Simulation summary

Be$_{15}$CoS$_{16}$ (beryllium cobalt sulfide) in I$\bar{4}$3m, no. 217 | r2SCAN (remark: the magnetic order is undecided) | largest local moment: 2.30 μB | volume magnetization μ$_{0M}$: 0.07 T | energy of the lowest non-ferromagnetic order relative to the ferromagnetic state: -1 meV per magnetic atom
Mn$_5$SiB$_2$ in I4/mcm, no. 140 | r2SCAN+rVV10 | largest local moment: 2.35 μB | volume magnetization μ$_{0M}$: 1.40 T | magnitude of the spin polarisation P at the Fermi energy: 48 % | energy of the lowest non-ferromagnetic order relative to the ferromagnetic state: 49 meV per magnetic atom [measured: saturation moment per atom 0.7664 μB (polycrystal, 5 K, SQUID magnetometry)]
intermetallic Zr$_2$Mo$_3$Co in P6$_3$/mmc, no. 194 | r2SCAN | largest local moment: 1.56 μB | volume magnetization μ$_{0M}$: 0.00 T | magnitude of the spin polarisation P at the Fermi energy: 0.00 % | energy of the lowest non-ferromagnetic order relative to the ferromagnetic state: -40 meV per magnetic atom
BiSc$_6$Te$_3$ (bismuth scandium telluride) in P2$_1$/m, no. 11 | r2SCAN | largest local moment: 0.67 μB | volume magnetization μ$_{0M}$: 0.00 T | magnitude of the spin polarisation P at the Fermi energy: 0.00 % | energy of the lowest non-ferromagnetic order relative to the ferromagnetic state: -6 meV per magnetic atom
cubic nickel oxide | r2SCAN+rVV10 | largest local moment: 1.57 μB | volume magnetization μ$_{0M}$: 0.00 T | energy of the lowest non-ferromagnetic order relative to the ferromagnetic state: -172.8 meV per magnetic atom [measured: ordered moment 2 μB (rock salt, for Ni)]
intermetallic Ni$_2$Os in Immm, no. 71 | r2SCAN | largest local moment: 0.34 μB | volume magnetization μ$_{0M}$: 0.33 T | magnitude of the spin polarisation P at the Fermi energy: 37 % | energy of the lowest non-ferromagnetic order relative to the ferromagnetic state: 7 meV per magnetic atom
CrTa2S6 in P-31m | r2SCAN+rVV10 | largest local moment: 2.47 μB | volume magnetization μ$_{0M}$: 0.13 T | magnitude of the spin polarisation P at the Fermi energy: 98 % | energy of the lowest non-ferromagnetic order relative to the ferromagnetic state: 6 meV per magnetic atom
CrCd$_7$Ag$_{16}$Si$_8$O$_{32}$ in C2, no. 5 | r2SCAN | largest local moment: 2.86 μB | volume magnetization μ$_{0M}$: 0.00 T | energy of the lowest non-ferromagnetic order relative to the ferromagnetic state: -1 meV per magnetic atom
Mn2Pd3Sn in C2/m | r2SCAN (remark: the magnetic order is undecided) | largest local moment: 4.19 μB | volume magnetization μ$_{0M}$: 0.00 T | magnitude of the spin polarisation P at the Fermi energy: 0.00 % | energy of the lowest non-ferromagnetic order relative to the ferromagnetic state: -25 meV per magnetic atom
Cd31Be8RhTe40 in P1 | r2SCAN+rVV10 | largest local moment: 1.51 μB | volume magnetization μ$_{0M}$: 0.00 T | energy of the lowest non-ferromagnetic order relative to the ferromagnetic state: -3 meV per magnetic atom
CeCo3Ga2 in P-62m | r2SCAN | largest local moment: 1.82 μB | volume magnetization μ$_{0M}$: 0.40 T | magnitude of the spin polarisation P at the Fermi energy: 44 %
Ta63ReN64 in I4/mmm | r2SCAN (remark: the magnetic order is undecided) | largest local moment: 0.93 μB | volume magnetization μ$_{0M}$: 0.02 T | magnitude of the spin polarisation P at the Fermi energy: 11 %